At the RS-DDH+SOC level, MgLiCuSnS4 (I-4) (+2% biaxial strain in the (001) plane) shows a calculated E_g^dir of 2.409 eV.
At the HSE06 level, MgY2SiO6 (I4/m) (on the lattice of MgLa2SiO6) shows a calculated E_g^dir of 5.263 eV.
At the GW (G0W0 from PBEsol) level, InGaBP3 (P3m1) shows a calculated E_g^dir of 0.721 eV.
According to HSE12+SOC, tetragonal CdP2 has a calculated E_g^dir of 2.562 eV. When CdP2 (P43212) is measured, the band gap is 2.06 eV (single crystal, 300 K).
According to HSE06, TlMgInI2Br4 (C2) (on the lattice of TlCdInI2Br4) has a calculated E_g^dir of 3.281 eV.
According to evGW@r2SCAN, RbK2Cl3 (P-3m1) has a calculated E_g^dir of 8.930 eV.
At the HSE06 level, Pb6CdSe7 (I4/mmm) (-1% biaxial strain in the (110) plane) shows a calculated E_g^dir of 0.870 eV, a strain energy of 2.372 meV/atom and an average in-plane stress (tensile positive) of -1.362 GPa.
At the HSE06 level, In3Al2As3Sb2 (R3m) (-1.5% biaxial strain in the (10-10) plane) shows a calculated E_g^dir of 0.197 eV, a strain energy of 4.887 meV/atom and an average in-plane stress (tensile positive) of -1.804 GPa.
At the HSE06 level, InAl5P4As2 (P3m1) shows a calculated E_g^dir of 2.147 eV.
At the HSE06 level, YSF (P-6m2) (on the lattice of YSeF) shows a calculated E_g^dir of 2.869 eV.
According to HISS, Cd5SnS4Te2 (P3m1) (on the lattice of Cd5ZnS4Te2) has a calculated E_g^dir of 1.303 eV.
At the LDA level, GeSiO3 (R-3) (remark: doubtful: it relaxed to a cell whose proportions differ from the given one's by over 8%) shows a calculated E_g^dir of 3.444 eV.
According to HSE06, NaAgTe (P63/mmc) has a calculated E_g^dir of 1.148 eV.
According to LDA, GaAsO3 (R3m) has a calculated E_g^dir of 3.749 eV.
At the optPBE-vdW level, MgZn5S4Se2 (P3m1) (-2% biaxial strain in the (0001) plane) shows a calculated E_g^dir of 1.474 eV.
At the optB88-vdW level, orthorhombic ZrMo2O8 (+2% uniaxial strain along [010]) shows a calculated E_g^dir of 3.315 eV.
According to HSE06, CaZn2As2 (P-3m1) has a calculated E_g^dir of 1.363 eV.
At the RS-DDH level, ScGaN2 (Pmc21) (on the lattice of ScAlN2) shows a calculated E_g^dir of 2.640 eV.
According to sX-LDA, ZrSe2 (P63/mmc) (remark: doubtful: the gap is so narrow that the bands may be crossed or inverted) has a calculated E_g^dir of 1.083 eV. Experimentally, ZrSe2 (P-3m1) has a smallest direct gap of 1.61 eV.
At the MN12-SX level, SrAg2PbCl6 (R-3) (-0.75% uniaxial strain along [1-100]) shows a calculated E_g^dir of 4.772 eV.
At the r2SCAN level, HgAlTeI (P3m1) shows a calculated E_g^dir of 2.407 eV.
According to HSE06, ordered SrS0.5Se0.5 (P4/mmm) has a calculated E_g^dir of 3.262 eV.
At the HISS level, Al6P4AsSb (P3m1) shows a calculated E_g^dir of 1.415 eV and a hole effective mass m_h* harmonically averaged over directions of 0.284 m₀.
According to TPSSh, ordered AlAs0.5Sb0.5 (R3m) (+3% uniaxial strain along [0001]) has a calculated E_g^dir of 1.081 eV.